tetragonal InOs$_{4}$Hf$_{2}$Sb in P4/mmm by r²SCAN → formation energy -0.3 eV per atom
(110) tetragonal SnZn$_{3}$Cu$_{2}$Ni$_{2}$ surface in I$\bar{4}$2d by r²SCAN → adsorption energy of whole H2 in r2SCAN -0.25 eV
trigonal Ta$_{2}$KRbTe$_{2}$O$_{12}$ in P312 by HSE06 → density 5.20 g/cm³, energy above competing phases 61 meV/atom
tetragonal AlCoAcLaO$_{6}$ in P4$_{2}$/mmc by r²SCAN → net magnetic moment 0.0 μB per atom
trigonal NiRb$_{2}$TeO$_{6}$ in P$\bar{3}$m1 by r2SCAN+U → mean surface energy of the equilibrium shape 0.31 J/m², share of the equilibrium shape on its main form of face 86 %, flatness of the equilibrium shape 1, elongation of the equilibrium shape 4.92, formation energy of a 5 nm particle -1.280 eV per atom
triclinic P$_{2}$O$_{3}$ in P$\bar{1}$ by HSE06+D3 → calculated least direct gap 1.82 eV, density 2.72 g/cm³, energy above competing phases 53 meV/atom [experiment: P2O3 (monoclinic, P21/m): density 2.135 g/cm³]
monoclinic BiNa$_{3}$O$_{4}$ in P2/c by HSE06 → calculated band gap 2.6 eV [experiment: band gap 2.61 eV (monoclinic, powder)]
(10$\bar{1}$) monoclinic Pr$_{2}$LiSbO$_{6}$ surface in P2$_{1}$/c by r²SCAN → surface energy 1.1 J/m²
tetragonal TaHf$_{2}$Ba$_{3}$KO$_{10}$ in P4/mmm by r2SCAN, with faces that a learned potential relaxed and DFT didn't → formation energy of a 5 nm particle, from slabs that a learned potential relaxed and DFT didn't -3.238 eV per atom
cubic ZrRaO$_{3}$ in Pm$\bar{3}$m by r²SCAN → density 7.92 g/cm³, energy above competing phases -53 meV/atom, cohesive energy 6.64 eV/atom
FePt2Hg in P4/mmm by r²SCAN → volume 16 Å³ per atom
Hf4ZnC2Bi2 in R3m by r²SCAN → net magnetic moment 0.0 μB per atom
cubic Pd$_{3}$CaO$_{4}$ in Pm$\bar{3}$n by HSE06 → calculated least direct gap 0.34 eV [experiment: band gap 0.25 eV (cubic NaPt3O4-type, ceramic, transport measurements)]
β-B2O3 in Cmc21 by r²SCAN → density 3.10 g/cm³, energy above competing phases 11 meV/atom, cohesive energy 6.71 eV/atom [experiment: density 3.11 g/cm³ (B2O3-II); B2O3 (phase not stated): cohesive energy 3145.7 kJ/mol, or 6.5206 eV per atom (298 K, standard enthalpy of atomisation)]
AgMgCdAlTe4 in I-4, (101) surface by r2SCAN+rVV10 → surface energy 0.5 J/m²
cubic Co$_{7}$Nb$_{8}$Ge$_{8}$ in F$\bar{4}$3m by r²SCAN (remark: the magnetic order is undecided) → net magnetic moment 0.0 μB per atom
(0001) trigonal Al$_{2}$Ir$_{3}$Ru$_{2}$ZrHf$_{2}$LiSi surface in P3m1 by r²SCAN (remark: may be polar) → surface energy 1.4 J/m²
hexagonal Sc$_{3}$GdS$_{6}$ in P6$_{3}$/m by HSE06 → calculated least direct gap 2.36 eV
monoclinic WNiBiNaO$_{6}$ in P2$_{1}$ by HSE06 → calculated least direct gap 3.85 eV, density 8.04 g/cm³, energy above competing phases 42 meV/atom
tetragonal Sn$_{4}$TiBe$_{5}$Cu$_{4}$Li$_{6}$S$_{20}$ in I$\bar{4}$ by HSE06 → calculated band gap 2.5 eV
trigonal Bi$_{2}$Mg$_{2}$Ba in P$\bar{3}$m1, elements: metals by r²SCAN (remark: another defect is cheaper) → energy of the cheapest swap of two unlike atoms 2.89 eV
monoclinic Co$_{2}$CaTe$_{3}$O$_{8}$Cl$_{2}$ in P2$_{1}$/c by r2SCAN+U+rVV10 → exfoliation energy 20.4 meV/Å²
(10$\bar{1}$7) rhombohedral CuTe surface in R$\bar{3}$m by r2SCAN+D4 → work function 5.2 eV
rock-salt MgSe in Fm-3m by r2SCAN+rVV10 → formation energy -1.5 eV per atom [experiment: formation enthalpy -272 kJ/mol, or -1.41 eV/atom (NaCl type (B1), 298 K)]
tetragonal Ta$_{2}$RuO$_{6}$ in P4$_{2}$/mnm by r²SCAN → formation energy -2.5 eV per atom
cubic Mg$_{7}$CaO$_{8}$ in Fm$\bar{3}$m by an estimate of Ce³⁺'s light (PBEsol ΔSCF and a learned potential's force constants) → estimated Stokes shift of Ce³⁺ 0.10 eV, estimated width of each of Ce³⁺'s two emission bands at 300 K 138 meV
(111) tetragonal TiBe$_{8}$Zn$_{8}$Ge$_{15}$N$_{32}$ surface in P$\bar{4}$ by r²SCAN (remark: may be polar) → surface energy 2.5 J/m²
monoclinic BeZnPN$_{3}$ in Cc by HSE06 → calculated least direct gap 6.40 eV
hexagonal Pd$_{2}$RhCa$_{3}$Sr$_{3}$ in P$\bar{6}$2m by BEEF-vdW → net magnetic moment 0.0 μB per atom
(100) tetragonal Pd$_{21}$Mn$_{11}$ surface in P4/mmm by r²SCAN → surface energy 1.6 J/m²
orthorhombic La$_{3}$SbO$_{7}$ in Cmcm, H interstitial defect ($\mathrm{H_{i}}$) by r2SCAN, against HSE06's band edges → defect's donor level, below the conduction-band bottom 1.06 eV, defect's acceptor level, above the valence-band top 3.55 eV, defect's deepest level, from the nearer band edge 1.06 eV, formation energy of interstitial H⁺ at the valence-band top, from H2 gas -1.87 eV
tetragonal Cu$_{3}$TlO$_{4}$ in P4/mmm by r2SCAN+U+rVV10 → formation energy -0.7 eV per atom